Calculated properties

Crystal  Symmetry  Case  Functional  Remark  Result  observed
VAu6Ag  P4/mmm  neutral Au monovacancy (next to 4 Ag and 8 Au), 32-atom cell  r²SCAN+rVV10  -  electronic density of states near the Fermi level (within about 0.4 eV) 0.520 states/eV per atom; total spin magnetic moment of the cell 0.000 Bohr magnetons; largest local spin magnetic moment μ_spin 2.684 Bohr magnetons  -
Mg4IrPtSi2 (11-20) surface  P-6m2  8.4 Å film  rMS-RPBEl  -  electronic density of states near the Fermi level (within about 0.2 eV) 0.286 states/eV per atom  -
MoCS (010) surface  Cmc2_1  5.0 Å film  DFT-LDA  -  electronic density of states near the Fermi level (within about 0.2 eV) 0.307 states/eV per atom  -
Cu2ZnBr4  P-42m  Pb substituting for Cu, 1 in 8  r2SCAN meta-GGA  -  total spin magnetic moment of the cell 0.967 Bohr magnetons; largest local spin magnetic moment μ_spin 0.246 Bohr magnetons  -
TaCuGe  Pnma  (001) surface, 14.7 Å film  r2SCAN meta-GGA  -  average nearest-neighbor distance ⟨d_NN⟩ 2.487 Å; film thickness measured between the outermost atomic centers 13.53 Å; shortest nearest-neighbor distance 2.373 Å  -
CuZn3Ga (100) surface  Cmcm  4.3 Å film  DFT-LDA  -  electronic density of states near the Fermi level (within about 0.2 eV) 0.370 states/eV per atom  -
Y3AgPd2Si2Ge  Amm2  -  MS-B86bl  -  electronic density of states near the Fermi level (within about 0.4 eV) 0.481 states/eV per atom  -
Sc2FeC2 (001) surface  C2/m  10.8 Å film  HSE06 hybrid DFT  doubtful: it includes the strain energy of another functional's geometry  surface energy γ 2.3 J m-2  -
NbRu5Al4  P4/mmm  -  DFT (PBEsol)  -  formation energy -0.6 eV atom⁻¹  -
Zr4NiCu  P4/mcc  -  EAM (force field)  without LO-TO splitting  ω_max(Γ) 262 cm^-1  -
Sc2SbBi  P6_3/mmc  Ti at the Sc position, 1 in 16  r2SCAN meta-GGA  -  energy of substitution 1.5 eV  -
CaMg8Y3  P3m1  Ti at the Y position (next to 3 Ca, 12 Mg and 1 Y), 1 in 9  HSE06 hybrid DFT  -  energy of substitution 1.3 eV  -
Ti5Ta5Si6  Amm2  neutral Ti monovacancy (8-fold site), 32-atom cell  r2SCAN meta-GGA  -  mean outward NN displacement Δr around the defect -0.065 Å; maximum change in position of a host atom 0.149 Å  -
Pb4Cd2Se3Te3  Cm  neutral Te monovacancy (site 3 of 3), 36-atom cell, from the pure elements  r²SCAN+rVV10  -  formation energy E_f 2.2 eV  -
RuIr4 (10-11) surface  R-3m  7.0 Å film  PET-OMAD-S (machine-learned potential)  -  surface energy γ 3.1 J m-2  -
Pt4CuSn  C2/m  -  DFT-LDA  -  electronic density of states near the Fermi level (within about 0.2 eV) 0.525 states/eV per atom  -
In4PAs3  Pmn21  (100) surface, 10.7 Å film  HSE06 hybrid DFT  -  average nearest-neighbor distance ⟨d_NN⟩ 2.593 Å; film thickness measured between the outermost atomic centers 9.159 Å; shortest nearest-neighbor distance 2.512 Å  -
Ca2CoSn8  P4/mmm  neutral Sn-on-Ca antisite, 33-atom cell, from the pure elements  HSE06 hybrid DFT  doubtful: it includes the strain energy of another functional's geometry  formation energy E_f 2.2 eV  -
Hf4TaN4 (001) surface  I4/m  4.5 Å film  DFT (PBEsol)  -  surface energy γ 1.9 J m-2  -
Ca3Mg2Au3  P6_3/mcm  neutral Au monovacancy, 32-atom cell, from the pure elements  r²SCAN-L  doubtful: it includes the strain energy of another functional's geometry  formation energy E_f 1.7 eV  -
cubic KTO  -  -  r²SCANh+SOC  -  theoretical largest eigenvalue gap in the neighborhood of the Fermi level 3.267 eV; theoretical E_LUMO − E_HOMO 3.267 eV  band gap 3.6 eV (powder, diffuse reflectance absorption spectroscopy)
Nb3S4  P6_3/m  Li at the Nb position, 1 in 12  PET-OMAD-S (machine-learned potential)  -  energy of substitution 0.7 eV  -
Be6NiZn  R-3m  -  PET-OMat-S (machine-learned potential)  -  lowest ω_opt(Γ) (< 0 if imaginary) 103.9 cm^-1  -
NaLi2CrO4  I-42m  Mg at the Na position, 1 in 4  AM05  -  total spin magnetic moment of the cell 5 Bohr magnetons; largest local spin magnetic moment μ_spin 1.317 Bohr magnetons  -